Simulation summary

formula, symmetry, case, measured, method, remark, result
trigonal ScPd2In2, "P-3m1, #164", "(0001)-oriented surface, t_film = 10.9 Å", -, WC, -, density of states N(E) averaged over approximately EF ± 0.2 eV 0.379 states/eV per atom
YHfIr2, P4/mmm, "(110) surface, 9.1 Å film", -, r2SCAN meta-GGA, -, average nearest-neighbor distance 2.773 Å; distance between the top and bottom atomic planes of the slab 7.448 Å; shortest interatomic distance d_min 2.638 Å
V3W5, P4/mmm, "neutral V-on-W antisite (next to 5 V and 9 W), 32-atom cell", -, r2SCAN meta-GGA, -, mean outward relaxation of the nearest neighbours around the defect -0.011 Å; largest displacement of a host atom 0.022 Å
Y3ZnGa2, P4/mmm, "(110) surface, 5.0 Å film", -, HSE06 hybrid DFT, -, work function φ 3.23 eV
Hf5Zr2N2, C2/m, "(010) surface, 8.8 Å film", -, DFT (PBEsol), -, surface formation energy 1.78 J m⁻²
tetragonal CsSrBi, "P4/nmm, #129", "Sr-site In, 1-in-8 replacement", -, r2SCAN meta-GGA, "doubtful: the moment doesn't fit the electron count, so bands are partly filled on this k-mesh", total magnetic moment per cell 0.500 Bohr magnetons; maximum spin magnetic moment on a single atom 0.054 Bohr magnetons
orthorhombic cadmium(II) telluride, "Pnma, #62", -, CdTe (F-43m): volume 34.01 Å³/atom (diffraction), r2SCAN meta-GGA, -, atomic volume 34.9 Å³ per atom
Li2TlI3, P-4m2, "neutral I interstitial, 48-atom cell, from the pure elements", -, rev-vdW-DF2, doubtful: it includes the strain energy of another functional's geometry, ΔEf 0.61 eV
hexagonal MnAl5, "P6322, #182", "neutral vacant Al site (site 1 of 3), 36-atom host supercell", -, DFT (PBEsol), -, mean outward relaxation of the nearest neighbours around the defect -0.035 Å; largest displacement of a host atom 0.174 Å
triclinic K2AuMnBr6, "P-1, #2", "K-site Cs, 1-in-6 replacement", -, PBEsol+DMFT, -, max. long-lived d moment (PM state) 4.263 Bohr magnetons; max. d-shell μ_inst 4.347 Bohr magnetons
HfFe4Pd, F-43m, "neutral Fe vacancy, 24-atom cell", -, r2SCAN meta-GGA, -, mean outward relaxation of the nearest neighbours around the defect -0.060 Å; largest displacement of a host atom 0.077 Å
rhombohedral ScInSe2, "R-3m, #166", "(11-20)-oriented surface, t_film = 9.6 Å", -, DFT-LDA, doubtful: it includes the strain energy of another functional's geometry, surface formation energy 0.75 J m⁻²
orthorhombic Si4C3Ge, "Pmm2, #25", "C-site P (site 2 of 2), 1-in-12 replacement", -, r2SCAN meta-GGA, -, density of states N(E) averaged over approximately EF ± 0.4 eV 0.139 states/eV per atom
hexagonal RbSnBi, "P63mc, #186", -, -, r2SCAN50, doubtful, computed max. energy gap near EF 1.031 eV; computed E_gap (HOMO-LUMO) 1.031 eV
tetragonal MnGaSi, "I4/mmm, #139", "(101)-oriented surface, t_film = 8.7 Å", -, HSE06 hybrid DFT, doubtful: it includes the strain energy of another functional's geometry, surface formation energy 0.73 J m⁻²
tetragonal Hf2WSi2, "P4/mbm, #127", -, -, rVV10, -, density of states N(E) averaged over approximately EF ± 0.2 eV 0.291 states/eV per atom
orthorhombic In4GaP4As, "Imm2, #44", "(100)-oriented surface, t_film = 4.1 Å", -, HSEsol, -, computed band-gap energy 1.96 eV
KGeH3, Pmn21, "neutral Ge vacancy, 40-atom cell, from the pure elements", -, DFT (PBEsol), -, ΔEf 0.89 eV
trigonal In7GaP5As3, "P3m1, #156", "neutral vacant In site (site 2 of 7), vs. pure elements, 48 atoms/cell", -, DFT-LDA, doubtful: it includes the strain energy of another functional's geometry, ΔEf 3.48 eV
tetragonal PdCu8, "I4/mmm, #139", -, -, DFT (PBEsol), -, E_f -0.04 eV per atom
trigonal Mg3Nb6O11, "P-3m1, #164", "Mg-site Ge (6-fold site), 1-in-6 replacement", -, vdW-DF2, -, computed max. energy gap near EF 0.476 eV; computed E_gap (HOMO-LUMO) 0.476 eV
monoclinic InRhBr6, "C2, #5", "two-dimensional crystal, 1 ML", -, HSE06+D3, -, computed direct band gap 3.402 eV
cubic TiRhAs, "F-43m, #216", "(110)-oriented surface, t_film = 4.1 Å", -, DFT-LDA, doubtful: it includes the strain energy of another functional's geometry, surface formation energy 1.97 J m⁻²
monoclinic Zr4S7Se, "Cm, #8", "two-dimensional crystal, 1 ML", -, GW (G₀W₀@PBEsol), -, computed direct band gap 2.250 eV
LaRh2SbAs, P4/nmm, "(100) surface, 8.8 Å film", -, DFT-LDA, -, density of states N(E) averaged over approximately EF ± 0.2 eV 0.612 states/eV per atom
rhombohedral SrNi2TeO6, "R3, #146", -, -, TASK, -, maximum spin magnetic moment on a single atom 1.637 Bohr magnetons
rhombohedral Ta4Cr9, "R-3m, #166", "neutral vacant Ta site (16-fold site), Cr-rich environment, 52 atoms per supercell", -, PET-OMat-S (machine-learned potential), -, ΔEf 4.37 eV
ScGaAl, -, "(001) film, about 8 Å thick (on the ordered crystal's own axes), with Cd for the outermost Ga", -, DFT-LDA, -, work function φ 3.38 eV
orthorhombic Co2RhNiAgAl5, "Amm2, #38", -, -, MACE-MPA-0 (machine-learned potential), doubtful: the cell and its end members may not have kept one structure, ΔE_mix vs. Amm2 Co2RhNi2Al5 and Amm2 Co2RhAg2Al5 15.48 meV atom⁻¹
tetragonal CoPdNi2, "I-4m2, #119", "(100)-oriented surface, t_film = 7.1 Å", -, r2SCAN meta-GGA, doubtful: it includes the strain energy of another functional's geometry, surface formation energy 2.09 J m⁻²
tetragonal BaPd2GaSb, "P4/nmm, #129", -, -, HSE06 hybrid DFT, -, computed band-gap energy 0.00 eV
orthorhombic UWB4, "Cmmm, #65", -, -, DFT-LDA, -, density of states N(E) averaged over approximately EF ± 0.4 eV 0.798 states/eV per atom